Computed values

Formula & Space group & Case & experimental value & Method & Remark & Result \\
\hline
SnCdCu2Te2S2 & #42 & +1% isotropic strain within the (001) plane & - & DFT-r2SCAN & - & mean atomic volume 25.7 Å³/atom \\
NbRu & P4/mmm & +3.6% shear strain between [110] and [001] & - & PET-OMat-S (machine-learned potential) & - & ΔE vs. the undeformed cell 3.126 meV atom⁻¹; τ 1.757 GPa \\
VPO3 & R3m & - & - & DFT-PBEsol & not the ground state; doubtful & average DOS within approximately ±0.4 eV of the Fermi level 0.656 states/eV per atom \\
Rh3Zr & #221 & lattice parameters set to VRh3 values & - & DFT-PBEsol & - & average nearest-neighbor distance 2.655 Å; average of the 12 shortest interatomic distances from the Zr site 2.655 Å \\
SnHfSr2O6 & #87 & +2% axial strain along [110] at fixed cross-section & - & HSE06@PBE & - & calculated bandgap 6.09 eV \\
2H-MoSe2 & - & at 1 GPa & MoSe2 (P63/mmc) at ambient pressure: smallest direct gap 1.42 eV (bulk) & rev-vdW-DF2 & - & calculated min. direct gap 1.434 eV \\
MgSc2O4 & #160 & at 10 GPa & - & DFT-HSE06 & - & calculated min. direct gap 5.038 eV \\
AlSbTe3 & #160 & - & - & vdW-DF-C09 & - & calculated bandgap 0.00 eV \\
zinc-blende GaP & F-43m & -2% uniaxial strain along [110] & unstrained GaP (F-43m): volume 20.24 Å³/atom (diffraction) & GFN1-xTB (tight binding) & - & mean atomic volume 22.3 Å³/atom \\
Mo6WC7 & #8 & +2% isotropic strain within the (100) plane & - & DFT-PBE & - & mean atomic volume 10.7 Å³/atom \\
In2CdGeO6 & #187 & lattice parameters set to ZnIn2GeO6 values & - & DFT (LDA) & - & average nearest-neighbor distance 1.936 Å; average of the 5 shortest interatomic distances from the Cd site 2.078 Å \\
MnSO4 & Cmcm & +0.75% biaxial strain in the (100) plane & unstrained MnSO4 (Cmcm): volume 12.09 Å³/atom (diffraction) & PET-OMat-S+D3(BJ) (machine-learned potential) & - & mean atomic volume 12.3 Å³/atom \\